Calculated properties

Q: What does r²SCAN give for AlN (Fm-3m) (-1.6% biaxial strain in the (111) plane)?
A: The computed minimum direct band gap is 6.967 eV.
When AlN (F-43m) is measured, the smallest direct gap is 5.93 eV (film, spectroscopic ellipsometry).

Task: estimate the HSE06 result for Y2ScGaN4 (R3m).
Answer: computed minimum direct band gap 2.401 eV

Q: What does HSE06@PBE give for sodium metaphosphate (#160) (with the lattice vectors of AgPO3)?
A: The computed minimum direct band gap is 4.986 eV.

Task: estimate the HSEsol result for Ge3Si5 (#6) (ε_[100] = -1.6%, uniaxial).
Answer: computed minimum direct band gap 0.593 eV